Calculated properties

Q: What does HSE06 give for a free-standing 2D crystal of Ti₂S₂SeTe (keeping the Zr₂S₂SeTe lattice)?
A: The calculated smallest direct gap is 0.398 eV.

Task: estimate the PBE result for hexagonal close-packed nickel.
Answer: lattice constant a 2.482 Å, lattice constant c 4.087 Å, density 8.939 g/cm³ and mean distance to the nearest neighbour 2.482 Å
When it is measured, a = 2.495, c = 4.048 Å (hcp, 298 K). When Ni (Fm-3m) is measured, the density is 8.9 g/cm³ (fibre).

Q: What does r2SCAN+D3(BJ) give for CuSr₂O₂Br₂ (I4/mmm)?
A: The density of states within about 0.2 eV of the Fermi level is 0.121 states/eV per atom.

Q: What does SevenNet-0+D3(BJ) (machine-learned potential) give for ZrHfMgSrO₆ (Pmm2)?
A: The formation energy is -3.14 eV per atom.

Q: What does PBEsol give for TaBe₁₂ (I4/mmm)?
A: The volume is 8.5 Å³ per atom.

Q: What does Tersoff (force field) give for 4H-germanium ((0001) biaxial strain, ε = -1.2%)?
A: The volume is 22.2 Å³ per atom.
In experiments on unstrained Ge (Fd-3m), the volume is 22.64 Å³/atom (298 K, diffraction).

Q: What does LDA give for Nb₄C₃N (Pm3̄m)?
A: The calculated band gap is 0.00 eV.

Task: estimate the GW (G0W0@LDA) result for cuprite (dicopper oxide) ((001) biaxial strain, ε = +1.5%).
Answer: calculated band gap 1.33 eV
Experimentally, unstrained Cu2O (cubic, Pn-3m) has a band gap of 2.17 eV (298 K).

Task: estimate the PBE+D3 result for Bi₃Sb (Pm) (+0.75% axial strain in the [001] direction).
Answer: volume 34.8 Å³ per atom

Q: What does r2SCAN give for Ni8Ge5Si3 (Pm) (remark: doubtful: it includes the strain energy of another functional's geometry)?
A: The formation energy is -0.32 eV per atom.

Q: What does PET-MAD-S 1.6 (machine-learned potential) give for Sc3AlN4 (Cmmm) (remark: without LO-TO splitting)?
A: The highest zone-center phonon frequency is 710 cm⁻¹.

Q: What does PBE+D2 give for Ge₃C (P6₃mc) (remark: doubtful: it includes the strain energy of another functional's geometry)?
A: The formation energy is 0.52 eV per atom.

Task: estimate the r2SCAN result for MgSnO₂ (Pm) (under an applied pressure of 1.5 GPa).
Answer: calculated band gap 1.01 eV

Q: What does r2SCAN give for V₂ScLiO₇ (C2)?
A: The calculated gap between filled and empty bands at the mesh's k-points, which can be wider than the band gap (0 if under 0.1 eV) is 3.13 eV.

Q: What does PBEsol give for Zn₈TiZr₃ (R3m) (+0.75% axial strain in the [0001] direction)?
A: The density of states within about 0.4 eV of the Fermi level is 0.994 states/eV per atom, the energy relative to the unstrained cell is 0.264 meV/atom and the uniaxial stress, positive in tension is 1.097 GPa.

Task: estimate the PBE result for FeRuBi₂O₆ (R3) (+3% (0001) biaxial strain, out-of-plane dimension fixed).
Answer: density of states at the Fermi level 0.465 states/eV per atom, spin polarisation near the Fermi level -99.99 % and largest spin moment on one atom 3.817 μB